Cu3GaS4 in I-42m by r2SCAN → net spin moment 0.00 μB/atom
molybdenum monoboride (MoB) in I4_1/amd, (105) face by r2SCAN → workfunction 4.95 eV
Y3GaN2 in P6_3/mmc, (20-21) face by LDA → surface energy 1.32 J m-2
Zr3SiN in Cmcm by HSE06 → computed E_g 0.00 eV
ZnMnSnO4 in P4_122 by r2SCAN+U → ρ 5.93 g/cm^3, E_compound − E_competing phases -2 meV per atom
ScZr2Sb in P42/mmc by PBEsol → mean atomic volume 21.4 Å³ per atom
Ti5Rh6In in P-3m1 by r2SCAN+rVV10 → net spin moment 0.00 μB/atom
Sc4AgIn3 in P4/mmm, neutral Sc monovacancy (VSc) by r2SCAN → net moment change per monovacancy (ΔM_vac) 1.32 μ_B
Zr5AlSn3 in P6_3/mcm, (0001) face by r2SCAN → surface energy 1.70 J m-2
Cd3O2S in Cc by HSE06 → computed minimum direct band gap 1.15 eV, computed fundamental gap including spin–orbit effects 1.15 eV, ρ 5.90 g/cm^3, E_compound − E_competing phases 52 meV per atom
PtGa24B7N32 in P1 by r2SCAN → ΔH_f -0.53 eV atom⁻¹
HfW15Ru48 in Fmm2, dilute Hf impurity by r2SCAN → solution energy E_sol of the solute -0.30 eV, E_sol(dopant) at the solubility limit 1.37 eV, impurity relaxation volume Ω_rel 4.3 Å^3, binding energy of the impurity-vacancy pair 0.37 eV
AgHgBr3 in Cmc2_1, (010) face by r2SCAN+D4 → surface energy 0.08 J m-2
AlTeI in Pnma by the study of doping limits (r2SCAN+rVV10, against HSE06's band edges) → upper limit of the Fermi level under n-type doping, measured down from the CBM 0.09 eV
Bi5Se5S2 in C2/m by r2SCAN+rVV10 → mean atomic volume 28.0 Å³ per atom
WFe3Ni12 in P4/mmm by r2SCAN (remark: the magnetic order is undecided) → net spin moment 0.00 μB/atom
columbite-type zinc metavanadate by r2SCAN+rVV10 → bulk modulus B_0 170 GPa [expt.: ZnV2O6 (monoclinic ambient phase, C2/m): bulk modulus 129 GPa (300 K, high-pressure synchrotron powder XRD)]
ZrTiSi2 in Pmn2_1, (121) face by r2SCAN → surface energy 1.81 J m-2
LiGe3SbTe5 in R3m by r2SCAN (remark: with spin-orbit coupling) → E_compound − E_competing phases 53 meV per atom
Zn17MnW18N36 in P-3m1 by r2SCAN (remark: the magnetic order is undecided) → net spin moment 0.07 μB/atom
Ni2GaAs in P2_1/c by r2SCAN → net spin moment 0.00 μB/atom
Ba3Ti3O8 in P-1 by r2SCAN+U → ρ 5.72 g/cm^3, E_compound − E_competing phases 23 meV per atom
Zr5Ge3 in P6_3/mcm, (10-10) face by the study of adsorption in HSE06 (starting from r2SCAN's structures) → energy of oxygen adsorption with the Heyd–Scuseria–Ernzerhof (HSE06) functional -3.539 eV
MgScAlO4 in R3m by r2SCAN → ΔH_f -3.38 eV atom⁻¹
alpha-magnesium orthogermanate by r2SCAN → ρ 4.05 g/cm^3, E_compound − E_competing phases 22 meV per atom, E_coh 5.20 eV atom⁻¹ [expt.: density 4.018 g/cm³ (olivine, 298 K)]
CsZnTl4 in Immm, (001) surface by RPBE → workfunction 2.44 eV
magnesium metagermanate (MgGeO3) in Pbca by r2SCAN → shear elastic modulus 66 GPa, Young's modulus (Y) 166 GPa
LiGeSbTe3 in P1 by HSE06 → computed E_g 0.42 eV
AuIn7Nb8F48 in R-3 by r2SCAN → ΔH_f -2.96 eV atom⁻¹
lead zirconate titanate 50/50 (Pb2ZrTiO6) in P4mm by r2SCAN+U → net spin moment 0.00 μB/atom
Zr2CoSi2 in C2/m by r2SCAN → largest site-resolved magnetic moment 0.92 μ_B, magnetisation μ_0M 0.00 T, absolute value of the spin polarization at E_F 0.00 %, energy change from FM to the most stable non-FM ordering -11 meV per magnetic atom
palladseite (Pd17Se15) by r2SCAN → net spin moment 0.00 μB/atom